DFT results

* La1 Sn1 Zn1 in I4/mmm: HSE06 volume 26.5 Å3/atom
* TiAl₃ (titanium trialuminide) in Fmmm: PBEsol+DMFT maximum long-time d-shell magnetic moment in the paramagnetic phase 0.147 μ_B, max. instantaneous d moment 1.668 μ_B, quasiparticle mass renormalisation 1.133
* Rh1 Sn2(101) surface in I4/mcm, 4.2 Å thick film: LDA (remark: doubtful: it includes the strain energy of another functional's geometry) E_surf 1.20 J m⁻²
* Cu2 Hf1 Rb2 Te4 in C2/m, substitutional As on the Te site (As_{Te}) (3-fold site), dopant: As, 12.5%: SOGGA (remark: doubtful) density of states N(E) averaged over approximately E_F ± 0.4 eV 0.232 states/eV per atom
* Ti4NbGe3 in I4/mcm, (101) surface, 11.3 Å film: HISS calculated band-gap energy 0.00 eV
* Cu1 Ni4 Pt2 Rh1 in I4/mmm: r2SCAN+rVV10 volume 12.3 Å3/atom
* Ag4 Ca1 Y3 in P4/mmm, neutral interstitial C (Cᵢ), 32-atom simulation cell, with respect to the elemental phases: r²SCAN defect formation enthalpy ΔH_f 0.59 eV
* O6 Sr1 W2 in C2/m, neutral vacancy on the W sublattice (V_{W}), 27 atoms per supercell: vdW-DF3-opt2 calculated largest spacing between adjacent energy levels near the Fermi level 3.640 eV, calculated energy of the lowest unoccupied state relative to the highest occupied state 3.640 eV
* CoPtNi2 in I-4m2: PBEsol density of states N(E) averaged over approximately E_F ± 0.2 eV 1.241 states/eV per atom, average v_F 2.694 10⁵ m/s, spin polarization near E_F -63.82 %, polycrystalline shear modulus in the Voigt-Reuss-Hill approximation 110.0 GPa, Hill Young's modulus E_H 286.5 GPa, C11 328.5 GPa
* Ag1 In2 Ni1(010) surface in Imm2, 6.5 Å thick film: HSE06 (remark: doubtful: the cell's symmetry or starting geometry may have kept it from a lower structure) work function 4.18 eV
* Ag2Te2Se in P-1, Cl substituting for Te, 1 in 14: MS-B86bl density of states N(E) averaged over approximately E_F ± 0.4 eV 0.453 states/eV per atom
* Cd2 Mg3 O6 Zn1 in Cm: PBEsol calculated density 4.863 g/cm³, average nearest-neighbor distance 2.008 Å, length of lattice vector a 18.04 Å, lattice constant b 3.376 Å, c-axis length 5.148 Å, ∠(a, c) of the conventional cell 90.06 deg
* C2 Si1 W1 in R3m: r²SCAN heat of formation 0.24 eV atom⁻¹
* Ge1 Ir2 Si1 Ti2 in Pmn2₁: LDA density of states N(E) averaged over approximately E_F ± 0.4 eV 0.670 states/eV per atom
* Rb2VF4 in I4/mmm, neutral Rb vacancy, 28-atom cell, from the pure elements: PBEsol defect formation enthalpy ΔH_f 1.03 eV
* W4S3Te5 in Cm: HSE06 calculated band-gap energy 1.06 eV
* Al1 Ga5 P4 Sb2 in Pmm2, substitutional Ge on the P site (Ge_{P}) (next to 4 Ga), 1 of 8 replaced: DD-RSH-CAM calculated largest spacing between adjacent energy levels near the Fermi level 0.307 eV, calculated energy of the lowest unoccupied state relative to the highest occupied state 0.000 eV
* Br1 Cd1 Cl2 Cs1 in P4/mmm, neutral vacancy on the Cs sublattice (V_{Cs}), 40 atoms per supercell: HSE06 maximum local spin moment 0.057 μ_B
* ZnNbF6 in P312, neutral H interstitial, 24-atom cell: r²SCAN density of states N(E) averaged over approximately E_F ± 0.4 eV 0.754 states/eV per atom
* wolframite indium orthotantalate, substitutional Ca on the In site (Ca_{In}), 1 of 4 replaced: PBEsol total spin moment m_s of the cell 0.999 μ_B, maximum local spin moment 0.102 μ_B
* Al7 Ba2 Mg1 in P-4m2, neutral vacancy on the Ba sublattice (V_{Ba}), 30-atom simulation cell, with respect to the elemental phases: r2SCAN-L (remark: doubtful: it includes the strain energy of another functional's geometry) defect formation enthalpy ΔH_f 3.29 eV
* Ag2GaS3 in Cc: PET-OMat-S (machine-learned potential) volume 22.5 Å3/atom
* Ga1 Sc5 Te4 in I4/m, neutral vacancy on the Sc sublattice (V_{Sc}) (next to 1 Ga and 5 Te), 30 atoms per supercell: PBEsol density of states N(E) averaged over approximately E_F ± 0.4 eV 0.435 states/eV per atom
* SrSnO3 in C2221: PBEsol calculated largest spacing between adjacent energy levels near the Fermi level 2.146 eV, calculated energy of the lowest unoccupied state relative to the highest occupied state 2.146 eV [measured: SrSnO3 (Pnma): optical gap 4.1 eV (roughly, an indirect gap, at an unstated temperature)]
* Br2 Ca1 Hg1(11-20) surface in R-3m, 18.7 Å thick film: rev-vdW-DF2 (remark: doubtful: the result may owe much to the strain of another method's geometry) E_vac − E_CBM 2.75 eV
* L12 Ni₃Ge(111) surface in Pm-3m, 10.2 Å thick film: LDA density of states N(E) averaged over approximately E_F ± 0.2 eV 1.118 states/eV per atom
* Co2 Pt1 Rh1(100) surface in I-4m2, 5.5 Å thick film: HSE06 work function 4.46 eV
* SbAt3 in R-3, sheet, 2 layers: rVV10 hole effective mass (harmonic mean over directions) 1.255 m₀
* W3ReSSe7 in Pm, N substituting for Se (site 5 of 7), 7.14% N: r2SCAN+rVV10 length of lattice vector a 5.629 Å, lattice constant b 3.272 Å, c-axis length 12.99 Å, doped-site bond distance d_avg, averaged over the 3 nearest neighbours 2.015 Å, volume change per atom -2.074 %
* Al3 As2 Sb1 in Pmn2₁, substitutional Zn on the Al site (Zn_{Al}) (next to 4 As), dopant: Zn, 2.78%: HSE06 (remark: doubtful: the run may have ended in a false, metastable or unconverged electronic or spin state) calculated largest spacing between adjacent energy levels near the Fermi level 1.172 eV
* Pd1 Zn5(10-10) surface in P-62m, 12.2 Å thick film: r²SCAN density of states N(E) averaged over approximately E_F ± 0.2 eV 0.203 states/eV per atom
* Cd2 Hf1 O6 Sn1 in R3, neutral vacancy on the O sublattice (V_{O}) (site 2 of 2), 30 atoms per supercell: DD-r2SCANH (remark: doubtful: a label or description may not fit the structure that was computed) calculated largest spacing between adjacent energy levels near the Fermi level 3.014 eV, calculated energy of the lowest unoccupied state relative to the highest occupied state 3.014 eV